BEEF-vdW run on inverse spinel Fe2TiO4 (space group Imma) finished: site-resolved spin magnetic moment of Fe = 3.34 μ_B [experiment: Fe2TiO4 (phase not stated): ordered moment 4.2 μB (for Fe, 4.2 K)]
revTPSS run on filled skutterudite LaFe4Sb12 finished: site-resolved spin magnetic moment of Fe = 0.32 μ_B
AM05 run on Ca2Fe2O5 (space group Pnma) finished: site-resolved spin magnetic moment of Fe = 3.39 μ_B [experiment: ordered moment 4.5 μB (for Fe, 4.2 K)]
r2SCAN+U run on ordered scheelite-type Bi3FeMo2O12 finished: site-resolved spin magnetic moment of Fe = 3.85 μ_B
HSE run on ErFeO3 (space group Pnma) (remark: 4f moments left out) finished: site-resolved spin magnetic moment of Fe = 3.98 μ_B [experiment: ordered moment 4.6 μB (for Fe, 43 K)]
PBE+D3 run on FeGe(OH)6 (space group P1) (remark: D3 may have made this false) finished: site-resolved spin magnetic moment of Fe = 3.41 μ_B
MS2 run on pyrite FeS2 (space group Pa-3) finished: site-resolved spin magnetic moment of Fe = 0.00 μ_B
BLYP run on CuFeSe2 (space group P-42m) finished: site-resolved spin magnetic moment of Fe = 2.90 μ_B
vdW-DF3-opt2 run on FeBr2 (space group P-3m1) finished: site-resolved spin magnetic moment of Fe = 3.44 μ_B [experiment: ordered moment 4.4 μB (CdI2-type, for Fe)]
HSE run on La4FeSb2Se10 (space group Pbcm) finished: site-resolved spin magnetic moment of Fe = 3.42 μ_B
rVV10 run on CuAl2-type FeGe2 finished: site-resolved spin magnetic moment of Fe = 1.42 μ_B [experiment: ordered moment 1.2 μB (tetragonal Al2Cu type, for Fe)]
PBE+U run on Pb4FeSb6S14 (space group P21/c) (remark: it relaxed far from the starting structure) finished: site-resolved spin magnetic moment of Fe = 3.46 μ_B
B3LYP run on D03 Fe3Al finished: site-resolved spin magnetic moment of Fe = 2.95 μ_B [experiment: ordered moment 2.14 μB (for Fe, Fe I site)]
HSEsol run on cubic Fe3O4 finished: site-resolved spin magnetic moment of Fe = 3.96 μ_B [experiment: ordered moment 3.82 μB (single crystal, for Fe, 298 K, A (tetrahedral) site, 1.2% Ti, room temperature uncertain)]
HSEsol run on BaFeF4 (space group Cmc21) finished: site-resolved spin magnetic moment of Fe = 3.40 μ_B [experiment: ordered moment 4.1 μB (for Fe, 4.2 K)]
PBE0 run on cubic Cs2NaFeCl6 finished: site-resolved spin magnetic moment of Fe = 4.14 μ_B [experiment: ordered moment 3.4 μB (for Fe, 1.5 K, neutron powder diffraction)]
BEEF-vdW run on Fe3Si (space group Fm-3m) finished: site-resolved spin magnetic moment of Fe = 2.60 μ_B [experiment: ordered moment 2.2 μB (for Fe)]
AM05 run on orthorhombic FeSe2 finished: site-resolved spin magnetic moment of Fe = 0.00 μ_B
revTPSS run on orthorhombic perovskite SmFeO3 (remark: 4f moments left out) finished: site-resolved spin magnetic moment of Fe = 3.62 μ_B [experiment: ordered moment 3.692 μB (single crystal, for Fe, single-crystal neutron diffraction at 300 K)]
PBE+D3 run on bcc Fe (space group Im-3m) finished: site-resolved spin magnetic moment of Fe = 2.17 μ_B [experiment: ordered moment 2.175 μB (α, for Fe, 300 K, spin moment)]
PBE0 run on inverse Heusler Fe2CoGa finished: site-resolved spin magnetic moment of Fe = 3.24 μ_B, site-resolved spin magnetic moment of Co = 1.90 μ_B
GGA-PBEsol run on LiFePO4 (space group Pnma) finished: site-resolved spin magnetic moment of Fe = 3.25 μ_B [experiment: ordered moment 3.8 μB (olivine, for Fe, neutron diffraction)]
HSEsol run on kagome Fe3Sn2 finished: site-resolved spin magnetic moment of Fe = 2.98 μ_B [experiment: ordered moment 2.1 μB (single crystal, for Fe, 5 K, saturation magnetization per Fe)]
BEEF-vdW run on inverse Heusler Fe2CoSi (space group F-43m) finished: site-resolved spin magnetic moment of Fe = 2.70 μ_B, site-resolved spin magnetic moment of Co = 1.08 μ_B